Calculated properties

With r²SCAN+rVV10 shifted to the HSE06 gap, we obtain for tin hexathiohypodiphosphate [C2/m, monoclinic] a refractive index n (λ → ∞) of 2.67, a high-frequency relative permittivity of 7.16, a RI at 589 nm of 2.96, an optical birefringence (λ → ∞) of 0.376, a birefringence at a wavelength of 589 nm of 0.500 and a threshold energy for direct absorption of 1 per micrometer of 2.40 eV. When Sn2P2S6 (Pc) is measured, the refractive index is 2.8 (single crystal, at 1313 nm). Calculations on Y2CoRhZn [Imm2] with DFT (r2SCAN) yield a Fermi-level DOS projected onto Y 4d orbitals (per eV per Y atom) of 0.54, a Fermi-level DOS projected onto Co 3d orbitals (per eV per Co atom) of 0.52, a Fermi-level DOS projected onto Rh 4d orbitals (per eV per Rh atom) of 0.21 and a Fermi-level DOS projected onto Zn 3d orbitals (per eV per Zn atom) of 0.005. Calculations on Pd₉CuIn₂ [P4/mmm, tetragonal] with DFT (r2SCAN) yield an abs(CQ) for In of 9.05 MHz and a highest NQR transition frequency for In of 1.51 MHz. With hybrid DFT (HSE06), we obtain for MnTiWO₆ [P-31c, trigonal] a calculated minimum direct band gap of 3.30 eV and a calculated Eg^SOC of 3.25 eV. With DFT (r2SCAN), we obtain for Ni₂S [C2/c, monoclinic] a volume-normalized absorption cross section of a small nanosphere in water (400–700 nm) of 20 μm²/μm³ and a volume-normalized absorption cross section of a small nanosphere in water (700–1350 nm) of 6.8 μm²/μm³. Calculations on BaAl₂ [Fd-3m, cubic] with DFT (r2SCAN) yield a calculated Eg of 0.0 eV. With DFT (r2SCAN), we obtain for Ti₂MnPt₉ [P4/mmm, tetragonal] a Fermi-level DOS projected onto Ti 3d orbitals (per eV per Ti atom) of 0.26, a Fermi-level DOS projected onto Mn 3d orbitals (per eV per Mn atom) of 0.16 and a Fermi-level DOS projected onto Pt 5d orbitals (per eV per Pt atom) of 0.64. With DFT (r2SCAN), we obtain for Ti₉GaAl₂ [P4/mmm, tetragonal] a magnetic moment of 0.0 μB/atom. Calculations on Sb4Se3S3 [Pmc21] with DFT (r2SCAN) yield a r2SCAN Eg w/o SOC of 1.18 eV. When Sb4Se3S3 (alloy, Pnma) is measured, the band gap is 1.33 eV (nanostructure, optical absorption). With DFT (r2SCAN), we obtain for Y₆Au₂N [P2₁/c, monoclinic] a Vzz at the N nucleus of 0.34 ×10²¹ V/m², an EFG asymmetry parameter η at the N site of 0.71, an abs(CQ) for N of 0.166 MHz and a highest NQR transition frequency for N of 0.154 MHz. With DFT (r2SCAN), we obtain for CuGaRhSe₄ [P4₁22, tetragonal] a closest Cu–Se contact distance of 2.39 Å, a closest Rh–Se contact distance of 2.48 Å and a closest Ga–Se contact distance of 2.55 Å. Calculations on Ba₄InIrO₈ [Cmmm, orthorhombic] with DFT (r2SCAN) yield a size of the spin moment per iridium atom with spin-orbit interaction included of 0.74 μ_B. Calculations on Sc4In2O9 [P-3c1] with DFT (r2SCAN) yield an ab-plane effective electron mass of 0.53 m0 and an electron mass parallel to the c-axis of 0.55 m0. With DFT (r2SCAN), we obtain for CuMg14AlO16 [P4/mmm] a compression modulus of 167 GPa. With DFT (r2SCAN), we obtain for FeNi₅Pd₂ [I4/mmm, tetragonal] an average Fe Bader charge of 0.53 e, an average Ni Bader charge of -0.01 e and an average Pd Bader charge of -0.25 e. Calculations on ReCl₂F₆ [Pc, monoclinic] with r²SCAN+rVV10 yield a Vzz at the Re nucleus of -31.0 ×10²¹ V/m², an EFG asymmetry parameter η at the Re site of 0.47, an abs(CQ) for Re of 1452 MHz and a highest NQR transition frequency for Re of 419 MHz. With DFT (r2SCAN), we obtain for SrPd₂AsP [I4/mmm, tetragonal] a real part of the dielectric function at 633 nm of -2.1 and an ε″(633 nm) of 11. Calculations on KSrAsO4·8H2O [I41md] with DFT (r2SCAN) yield an ab-plane effective electron mass of 0.56 m0 and an electron mass parallel to the c-axis of 0.55 m0. With DFT (r2SCAN), we obtain for PaOS [P4/nmm, tetragonal] an E(VB) − E(VB−1) in the spin channel of the valence-band maximum of 0.01 eV. Calculations on La₂Rh₃PtGe₄ [P-4m2, tetragonal] with DFT (r2SCAN) yield a Fermi-level DOS projected onto La 5d orbitals (per eV per La atom) of 0.63, a Fermi-level DOS projected onto La 4f orbitals (per eV per La atom) of 0.067, a Fermi-level DOS projected onto Rh 4d orbitals (per eV per Rh atom) of 0.55, a Fermi-level DOS projected onto Pt 5d orbitals (per eV per Pt atom) of 0.41, a Fermi-level DOS projected onto Ge 4s orbitals (per eV per Ge atom) of 0.027 and a Fermi-level DOS projected onto Ge 4p orbitals (per eV per Ge atom) of 0.38. With r²SCAN+rVV10, we obtain for CH3NH3AsO2·H2O [P21] a mean atoms-in-molecules (AIM) basin volume for C of 10.4 Å^3, a mean atoms-in-molecules (AIM) basin volume for H of 3.8 Å^3, a mean atoms-in-molecules (AIM) basin volume for As of 18.6 Å^3, a mean atoms-in-molecules (AIM) basin volume for O of 17.4 Å^3 and a mean atoms-in-molecules (AIM) basin volume for N of 13.8 Å^3. Calculations on TlRu(SO₄)₂ [R-3, rhombohedral] with DFT (r2SCAN) yield a closest S–O contact distance of 1.46 Å, a closest Ru–O contact distance of 2.04 Å and a closest Tl–O contact distance of 2.95 Å. With DFT (r2SCAN), we obtain for Mn₂Fe₂IrPtAl₂ [P-4m2, tetragonal] a closest Fe–Al contact distance of 2.60 Å, a closest Mn–Fe contact distance of 2.60 Å, a closest Mn–Ir contact distance of 2.60 Å and a closest Pt–Al contact distance of 2.63 Å. With hybrid DFT (HSE06), we obtain for Fe₂ZnC [R3m, rhombohedral] a calculated Eg of 0.0 eV. Calculations on La₄As₃Se [P2/c, monoclinic] with r²SCAN+rVV10 yield a number of electrons in occupied 5d states per La atom of 1.9, a number of electrons in occupied 4f states per La atom of 0.2, a barycentre of the filled part of the La 4f band referenced to the Fermi energy of -2.17 eV, a number of electrons in occupied 4s states per As atom of 1.5, a barycentre of the filled part of the As 4s band referenced to the Fermi energy of -10.36 eV and a number of electrons in occupied 4p states per As atom of 3.8. With r²SCAN with spin–orbit coupling, we obtain for C₂₄H₂₂Na₂O₁₂P₄ [P-1, triclinic] a r2SCAN gap with SOC of 3.13 eV. Calculations on Cs₃V₂Cl₉ [P6₃/mmc, hexagonal] with r²SCAN+U+rVV10 shifted to the HSE06 gap yield a threshold energy for direct absorption of 1 per micrometer of 2.90 eV, a calculated absorption threshold measured from the band-gap energy of 0.13 eV, a threshold energy for direct absorption of 10 per micrometer of 4.26 eV, a direct optical absorption coefficient α at λ = 589 nm of 0.00 per μm and a theoretical maximum power conversion efficiency of a 0.5 μm thick solar cell from direct absorption of 2.5 %. Calculations on Ba₂Ca₃Pd₄ [P2₁/c, monoclinic] with DFT (r2SCAN) yield an atomic volume of 27 A^3/atom. Calculations on TiRuO₄ [Cmmm, orthorhombic] with DFT (r2SCAN) yield a volume-normalized absorption cross section of a small nanosphere in water (400–700 nm) of 9.4 μm²/μm³ and a volume-normalized absorption cross section of a small nanosphere in water (700–1350 nm) of 3.5 μm²/μm³. Calculations on C₂₂H₁₄N₂ [P-1, triclinic] with r²SCAN+rVV10 yield a C24 of -0.5 GPa, a C25 of -1.5 GPa, a C26 of -0.6 GPa, a C34 of 5.0 GPa, a C35 of 23.1 GPa and a C36 of 4.4 GPa. Calculations on Ca2Pd12P7 [P-3] with DFT (r2SCAN) yield a C15 of 2.8 GPa. Calculations on NiBe [Pm-3m] with DFT (r2SCAN) yield a R at λ = 450 nm of 54 %, a R at λ = 550 nm of 58 %, a R at λ = 633 nm of 58 % and a R at λ = 650 nm of 58 %.